ordered W₀.₅Mo₀.₅S₁.₅Se₀.₅ [P3m1], +1.6% (0001) biaxial strain; GLLB-SC; computed bandgap energy 0.21 eV
MoSn₂ [P6₂22]; LDA; volume 18.7 Å³ per atom
Ag₂PdP₂O₇ [C2/c], -1% (010) biaxial strain; LDA; volume 12.7 Å³ per atom [experiment: unstrained Ag2PdP2O7 (C2/c): volume 13.71 Å³/atom (293 K, diffraction)]
ordered MgGe₀.₅Si₀.₅N₂ [Pc], [100] axis strained uniaxially by +2.4%; PBEsol; unit-cell edge length a 5.208 Å; b 5.373 Å; unit-cell parameter c 8.313 Å; calculated density 3.753 g/cc; nearest-neighbor distance averaged over all atoms 1.851 Å; minimum first-shell distance around N 1.751 Å
Re3B [Cmcm], at 9 GPa; PBE; volume 12.2 Å³ per atom [experiment: Re3B (Cmcm) at ambient pressure: volume 12.21 Å³/atom (diffraction)]
bismuth telluroiodide, sheet, isotropic in-plane strain of +1%; HSE03; computed bandgap energy 1.89 eV
potassium bismuthate [R3̄c]; PBE+D3(BJ) (remark: doubtful: it includes the strain energy of another functional's geometry); E_f -1.17 eV per atom
B₂AlN₃ [P3m1]; PBEsol; volume 7.4 Å³ per atom
molybdenum ditelluride, sheet, isotropic in-plane strain of +1.2%; PBE; E_vac − E_CBM 3.95 eV
ScBiAl2O6 [R32]; PBE; volume 10.4 Å³ per atom
SiGa [I4̄m2]; PBE; near-Fermi-level density of states (DOS, window half-width ≈ 0.2 eV) 0.450 states/eV per atom; mean Fermi velocity ⟨vF⟩ 11.29 10⁵ m/s
ordered Sn₀.₅Si₀.₅O₂ [Cmmm]; r2SCAN; electron band mass 0.30 m_e
YScTa₂O₈ [P2], +1.5% (010) biaxial strain; r2SCAN; maximum first-shell O–neighbour separation r_max 2.346 Å; strain perpendicular to the (010) plane -1.405 %
baddeleyite-type titanium dioxide; PBEsol (remark: doubtful); direction-averaged hole mass mh (harmonic mean) 2.502 m_e [experiment: TiO2 (anatase, I41/amd): hole mass 0.8 m_e]
akimotoite (magnesium metasilicate), +3% (0001) biaxial strain; PW91; volume 9.6 Å³ per atom [experiment: unstrained MgSiO3 (R-3): volume 8.75 Å³/atom (diffraction)]
Sn5Ge3 [Cm], on the lattice of Sn5Si3; r2SCAN; nearest-neighbor distance averaged over all atoms 2.639 Å; average Ge-site bond length (4 nearest neighbors) 2.636 Å
ordered Cd₀.₄Zn₀.₆S₀.₆Se₀.₄ [R3m], uniaxial [0001] strain of +3%, laterally clamped; r2SCANh; computed bandgap energy 2.12 eV
AgLiZnS₂ [I4̄m2]; PBEsol; electron band mass 0.11 m_e
ZnSnO₂ [P4mm]; PBEsol; computed bandgap energy 1.42 eV
Mg₁₀TlGa [C2]; PET-MAD-S 1.6 (machine-learned potential); E_f -0.02 eV per atom
PbSnSeTe [R3m], -1.2% (0001) biaxial strain; PBE; computed bandgap energy 0.26 eV
ordered Hf₀.₇₅Zr₀.₂₅N [Cmmm], -0.75% (001) biaxial strain; MACE-MPA-0 (machine-learned potential); volume 11.7 Å³ per atom
ordered Na₀.₆Li₀.₄F [R3̄m]; PET-MAD-S 1.6 (machine-learned potential); G_Hill 30.61 GPa; E_VRH 78.29 GPa; C11 90.58 GPa; C12 45.27 GPa; C13 36.94 GPa; C33 112.2 GPa
ordered NaTa₀.₅Nb₀.₅O₃ [P4/mmm], [110] axis strained uniaxially by +1.2%; LDA; mean lateral strain ε_lat -0.366 %